When Cd substituting for Hg in CuHgF5 (space group C2/m) (1 in 4) is calculated with SCAN0 (remark: doubtful), the calculated largest energy gap near the Fermi level is 3.498 eV.
As measured, Mg0.5Zn0.5O (alloy) has a band gap of 4.5 eV (film, metastable solid solution). When MgZnO2 (space group Pmma) is calculated with MGGAC, the calculated largest energy gap near the Fermi level is 3.460 eV and the calculated electronic gap between occupied and empty levels is 3.460 eV.
We ran DSH on a neutral K monovacancy (V_{K}) in Cs3KCl4 (space group Cmmm) (32-site supercell) (remark: doubtful: the run may have ended in a false, metastable or unconverged electronic or spin state) and found that its calculated largest energy gap near the Fermi level is 7.437 eV, its calculated electronic gap between occupied and empty levels is 0.000 eV and its largest local spin magnetic moment μ_spin is 0.182 μB.
In experiments on LiO (P63/mmc), the optical gap is 3.0 eV (powder, 295 K, UV/Vis diffuse reflectance). We ran DFT (LDA) on hexagonal LiO (space group P63/mmc) and found that its calculated largest energy gap near the Fermi level is 2.263 eV and its calculated electronic gap between occupied and empty levels is 2.263 eV.